crystal & symmetry & case & functional & mean atomic volume [Å³/atom] & expt. \\
\hline
ScSiNO2 & Imma & - & SevenNet-l3i5 (machine-learned potential) & 9.0 & - \\
Ge$_{3}$SnSe$_{2}$Te$_{2}$ & P4mm & - & mBEEF & 26.2 & - \\
Hf6CoSe2 & P-62m & +1.6% uniaxial strain along [1-100] & PBEsol & 18.4 & - \\
C$_{12}$H$_{4}$I$_{4}$O$_{2}$S$_{4}$ & P$\bar{1}$ & (100) plane strained biaxially by -0.5% & rVV10 & 16.6 & unstrained C12H4I4O2S4 (P-1): volume = 17.76 Å³/atom (300 K, diffraction) \\
Ge$_{3}$Sn$_{8}$C & P3m1 & (0001) plane strained biaxially by +1.5% & PET-OMat-S (machine-learned potential) & 30.6 & - \\
CoTa$_{3}$ & Cmmm & under 8 GPa pressure & MACE-MPA-0 (machine-learned potential) & 15.5 & - \\
HgAg$_{2}$GeSSe$_{3}$ & Cm & - & PBEsol & 25.0 & - \\
PdO$_{2}$F$_{5}$ & P1 & uniaxially strained by -1.2% along [001] & rev-vdW-DF2 & 12.6 & - \\
ordered Zr$_{0.5}$Ti$_{1.5}$B & P1 & ordering with P1 symmetry, 41% of pairs unlike & PET-OMat-S (machine-learned potential) & 14.1 & - \\
C$_{6}$H$_{4}$F$_{8}$N$_{2}$O$_{6}$ & P$\bar{1}$ & (100) plane strained biaxially by +1.6% & r2SCAN+rVV10 & 10.4 & unstrained C6H4F8N2O6 (P-1): volume = 11.69 Å³/atom (293 K, diffraction) \\
Al$_{5}$InAs$_{3}$Sb$_{3}$ & P3m1 & - & LDA & 26.1 & - \\
MgCdGe2O4 & Pmm2 & - & r2SCAN & 14.7 & - \\
USiS & P4/nmm & (001) plane strained biaxially by +1.6% & LDA & 18.1 & unstrained USiS (P4/nmm): volume = 19.59 Å³/atom (diffraction) \\
hafnium triselenide & Cmcm & (010) plane strained biaxially by -1% & rev-vdW-DF2 & 23.3 & - \\
Ni$_{6}$Ru$_{2}$Si$_{3}$Ge & Pm & - & PET-MAD-S 1.6 (machine-learned potential) & 11.7 & - \\
Pd4AgAu2 & C2 & C2 order & EAM (force field) & 15.6 & - \\